First-principles data

rev-vdW-DF2 predicts that Bi4GeTe7 [No. 164] has a volume of 33.3 Å³/atom.
PET-MAD-S 1.6 (machine-learned potential) gives rock-salt MgSe [Fm-3m] a volume of 20.5 Å³/atom.
PBE+D3(BJ) predicts that WS2 (tungsten(IV) sulfide) [No. 194] (+3.6% (0001) biaxial strain) has a volume of 18.5 Å³/atom. Measurements on unstrained WS2 (P63/mmc) find a volume of 17.68 Å³/atom (diffraction).
PBE gives Al4Co [No. 166] a volume of 14.8 Å³/atom.
PBE+U gives CoF4K [No. 38] a volume of 15.7 Å³/atom.
SevenNet-l3i5 (machine-learned potential) predicts that O3PtZn [No. 63] (P = 6 GPa) has a volume of 10.3 Å³/atom.
PBEsol predicts that CaO6Ru2Sr [No. 121] has a volume of 11.5 Å³/atom.
MACE-MPA-0 (machine-learned potential) gives MgO2Zn [No. 8] a volume of 12.3 Å³/atom.
PBEsol gives Mn3NiAs [P4/mmm] (remark: not the ground state) a volume of 16.8 Å³/atom.
rev-vdW-DF2 gives Ge8SSe3Te4 [No. 6] (under uniaxial strain of +0.8% in the [010] direction) a volume of 25.8 Å³/atom.
r2SCAN gives TlF (thallium monofluoride) [No. 221] a volume of 18.9 Å³/atom. Measurements on TlF (Pma2) find a volume of 21.63 Å³/atom (diffraction).
PBEsol gives rutile VO2 [P42/mnm] (-1% biaxial strain in the (001) plane) a volume of 9.5 Å³/atom. Experimentally, unstrained VO2 (P42/mnm) has a volume of 9.77 Å³/atom (diffraction).
r2SCAN predicts that S4ScSi4V2Y [No. 107] (+2.4% (001) biaxial strain) has a volume of 16.6 Å³/atom.
r2SCAN predicts that Mg2N4SiSn [No. 5] (P = 4 GPa) has a volume of 11.9 Å³/atom.
r2SCAN gives ZrZn3 [Fm-3m] a volume of 16.0 Å³/atom.
PET-OMat-S (machine-learned potential) gives Fe2OS [R3m] (remark: doubtful: it relaxed to a cell whose proportions differ from the given one's by over 8%) a volume of 13.9 Å³/atom.
PBEsol predicts that Cd2SSe [No. 156] (under uniaxial strain of +1% in the [0001] direction) has a volume of 26.4 Å³/atom.
Tersoff (force field) predicts that GeSi4 [No. 160] (under uniaxial strain of +3% in the [11-20] direction) has a volume of 20.8 Å³/atom.
r2SCAN gives marcasite-type RuP2 [Pnnm] a volume of 14.6 Å³/atom. Experimentally, it has a volume of 14.42 Å³/atom (diffraction).
MACE-MPA-0 (machine-learned potential) predicts that Nb3O8Ti [No. 10] (under uniaxial strain of -0.75% in the [001] direction) has a volume of 11.9 Å³/atom.
LDA gives SnHfO3 [R-3] (-4.5% biaxial strain in the (0001) plane) a volume of 15.5 Å³/atom.
PBE gives BaO6PbRu2 [No. 44] a volume of 13.0 Å³/atom.
LDA gives V3Se4 [C2/m] a volume of 17.1 Å³/atom. In the lab, it shows a volume of 18.24 Å³/atom (diffraction).
SevenNet-0 (machine-learned potential) predicts that BaO6Ru2Sr [No. 225] (-3% (001) biaxial strain) has a volume of 12.8 Å³/atom.